Crystal & Symmetry & System & measured & Method & Remark & Result \\
\hline
ordered Ta$_{0.5}$Nb$_{0.5}$ & No. 221 & - & - & DFT (PBEsol) & - & bulk modulus 196 GPa \\
Ta3MoC2 & P3m1 & - & - & DFT (r2SCAN) & - & min. optical phonon freq. at Γ (imag. as negative) 74.33 cm-1 \\
face-centered cubic palladium & - & - & volume 14.71 Å³/atom (diffraction) & DFT (PBEsol) & - & cell volume per atom 14.5 Å³ per atom \\
2H-silicon carbide & - & under biaxial strain of -0.75% in the (10$\bar{1}$0) plane & unstrained SiC (3-layer polytype, F-43m): highest zone-centre phonon 795 cm⁻¹ (Raman) & DFT (PBEsol) & without LO-TO splitting & top zone-centre optical mode 841 cm-1 \\
BrCa$_{2}$P & No. 166 & same cell size and shape as Ca$_{2}$PI & - & WC & - & calculated bandgap 1.65 eV \\
ordered Nb$_{0.5}$Ta$_{0.5}$Mo & No. 65 & - & - & DFT (r2SCAN) & - & bulk modulus 229 GPa \\
Mo$_{2}$PtRh & No. 99 & same cell size and shape as Ru$_{2}$RhPt & - & DFT (PBEsol) & - & density of states N(E) averaged over approximately E$_{F}$ ± 0.2 eV 0.573 states/eV per atom; ⟨v$_{F}$⟩ 5.337 10⁵ m/s; orientationally averaged unscreened plasma frequency 6.240 eV; basal-plane Drude plasma energy ħω_p 6.926 eV; c-axis unscreened plasma energy 4.569 eV; mean ρ$_{0}$ × λ over crystal directions 8.489 10⁻¹⁶ Ω m² \\
antifluorite lithium selenide & No. 225 & - & - & DFT (LDA) & - & calculated E$_{g}$^dir 3.462 eV \\